First-principles data

According to r²SCAN+rVV10, RbCdSb [P63/mmc] has an E_form of -0.49 eV/atom. According to anisotropic Eliashberg theory in r²SCAN, Mg2IrH3 [Fmmm] has a Tc (anisotropic Eliashberg, r2SCAN) of 0.0 K. According to DFT-r2SCAN, Pt3SbP [#99] has a density ρ of 13.37 g/cm^3, a cohesive energy of the solid of 4.99 eV/atom and a D(EF) of 0.591 per eV per atom. As measured, Mg0.5Cd0.5CO3 (R-3) has a volume of 10.30 Å³/atom (diffraction). At the DFT-r2SCAN level, ordered Mg0.5Cd0.5CO3 [#2] shows an average volume per atom of 10.4 A^3/atom. At the r²SCAN+D4 level, HfSbTe [#129] shows a width of the hyperbolic energy window of 0.58 eV, a CIE 1976 a,b chroma of 5, a CIE 1976 lightness (L*) of 75, an a* of -5, a CIE b* of 0.00 and a lowest principal plasma energy of 1.43 eV. According to rev-vdW-DF2, cadmium phosphorus triselenide [#162] has an E_form of -0.28 eV/atom. At the G0W0 from r²SCAN level, LiMgH3 (lithium magnesium hydride) [#161] shows a lowest direct r2SCAN+G0W0 bandgap of 6.95 eV and an energy of the minimum direct gap above Eg in r²SCAN-based G₀W₀ of 0.31 eV. According to DFT-r2SCAN, HfCrB4 [Cmmm] has an average volume per atom of 8.9 A^3/atom.